First-principles data

[revPBE+D3(BJ)] hexagonal Rb3Sb (P63/mmc), (0001) surface, 22.3 Å film: E_vac − E_CBM = 1.7 eV [experiment: Rb3Sb (cubic): electron affinity 1.2 eV (p-type)]
[DFT (PBE)] (100) Zn4HgSe4Te surface (Imm2), 8.4 Å thin film: E_vac − E_CBM = 4.3 eV
[hybrid DFT (HSE06)] GaAl2In3S6, two-dimensional (2D) nanosheet (remark: doubtful): E_vac − E_CBM = 4.4 eV
[DFT (PBEsol)] (010) Si2GeN4 surface (P21/m), 5.9 Å thin film: E_vac − E_CBM = 4.6 eV
[DFT (LDA)] CrSiTe3, two-dimensional (2D) nanosheet: E_vac − E_CBM = 4.7 eV
[PBE+D3(BJ)] Sb4SSeTe4 (Cm), sheet, 2 layers (remark: doubtful): E_vac − E_CBM = 5.1 eV
[PBE+D3] InSe (R3m), two-dimensional (2D) nanosheet, 1 monolayer: E_vac − E_CBM = 4.3 eV [experiment: InSe (layered, R3m): electron affinity 4.45 eV (few layers)]
[DFT (r2SCAN)] (11-20) HgZnSeTe surface (R3m), 8.6 Å thin film: E_vac − E_CBM = 4.1 eV